Ge2Sc2STe4 (Cm) / r2SCAN / theoretical density 5.064 g/cc / mean nearest-neighbour distance 2.679 Å / unit cell dimension a 13.11 Å / b 5.839 Å / length of lattice vector c 9.343 Å / β (conventional cell) 134.5 degrees
Au2InSnSb2 (R3m) / PBE / volume 26.3 Å³/atom
Sr4Cr6SO16 (C2) / PBE+U / magnetic moment per atom 0.00 μ_B/atom
Mn2FeNi3 (Pmmm) / RPBE / electronic density of states near the Fermi level (within about 0.2 eV) 0.767 states/eV per atom / DOS spin polarization near EF -38.67 % / largest local magnetic moment (spin contribution) 3.302 μB
AlGaO3 (R3c) / LDA / computed minimum direct band gap 4.023 eV; vs measured: AlGaO3 (alloy, R-3c): band gap 6.45 eV (film, XPS energy-loss onset)
GdInO3 (C2/m) / PBE / theoretical density 7.108 g/cc / mean nearest-neighbour distance 2.175 Å / unit cell dimension a 12.40 Å / b 3.438 Å / length of lattice vector c 7.277 Å / β (conventional cell) 105.4 degrees
NiTe, sheet, +2.4% biaxial strain in its plane / r2SCAN (remark: doubtful) / strain energy 5.003 meV atom⁻¹
Zr5Al2C3 (R-3m), -3% biaxial strain in the (0001) plane / PBEsol / volume 15.5 Å³/atom
CdPbO2 (P4mm), pressurized to 1 GPa / r2SCAN+rVV10 / volume 16.8 Å³/atom
WMoS3Se (R3m), ε_biax = +3% in the (0001) plane, all other strains zero / GFN1-xTB (tight binding) (remark: doubtful: the gap is so narrow that the bands may be inverted) / harmonic average of the effective mass of holes over crystal directions 1.444 m_e
rock-salt tantalum carbide / MS2 (remark: without LO-TO splitting) / highest phonon wavenumber at q = 0 (without LO–TO splitting) 570 cm⁻¹
ScBN2 (C2/m), ε_biax = +2.4% in the (001) plane, all other strains zero / LDA / electronic density of states near the Fermi level (within about 0.2 eV) 0.115 states/eV per atom
Mn2ZnAl (P4/mmm), +1.5% shear strain between [110] and [001] / PBE / electronic density of states near the Fermi level (within about 0.2 eV) 0.691 states/eV per atom / mean carrier speed at the Fermi energy 3.741 10⁵ m/s / DOS spin polarization near EF -47.71 % / largest local magnetic moment (spin contribution) 2.536 μB
In4AlBP6 (P3m1) / PBE (remark: doubtful: it includes the strain energy of another functional's geometry) / E_f -0.10 eV/atom
In5AlN6 (P3m1), biaxially strained by -0.75% in the (0001) plane / PBE / unit cell dimension a 3.471 Å / length of lattice vector c 17.17 Å / theoretical density 6.352 g/cc / mean nearest-neighbour distance 2.097 Å / min. Al–1NN distance 1.882 Å / longest Al bond length in the first coordination shell 2.069 Å
CoNi3O4 (Cmmm) / PBE / unit cell dimension a 6.019 Å / b 8.426 Å / length of lattice vector c 2.996 Å / theoretical density 6.535 g/cc / mean nearest-neighbour distance 2.103 Å / min. Co–1NN distance 2.100 Å
ordered PbSe0.5Te0.5 (R-3m), pressurized to 2 GPa / PBEsol / (V − V0)/V0 -3.689 %
hexagonal Li3P (P63/mmc), +1% biaxial strain in the (11-20) plane / r2SCAN / frequency of the lowest Γ-point optical mode (negative values denote imaginary frequencies) 129.2 cm⁻¹
Na2Al2SSe3 (P3m1) / PBE+D3(BJ) / theoretical density 3.147 g/cc / mean nearest-neighbour distance 2.382 Å / unit cell dimension a 3.949 Å / length of lattice vector c 14.42 Å / average distance from the Na site to its 4 nearest neighbors 2.847 Å
SnGe5O3Se3, atomically thin sheet / PBEsol (remark: doubtful) / electron affinity 3.68 eV
TiZr2NbSi4 (Pmm2) / PET-OMat-S (machine-learned potential) / frequency of the lowest Γ-point optical mode (negative values denote imaginary frequencies) 30.77 cm⁻¹
chalcopyrite zinc silicon arsenide (I-42d) / PBEsol / volume 21.4 Å³/atom
Ga4SiO8 (C2/m), at 1.5 GPa / revTPSS (remark: doubtful) / harmonic average of the effective mass of holes over crystal directions 3.802 m_e
B2AsSb (R3m), uniaxial strain ∥ [0001]: +2% / optB88-vdW / strain energy 5.052 meV atom⁻¹ / σ_uniaxial (tensile > 0) 4.945 GPa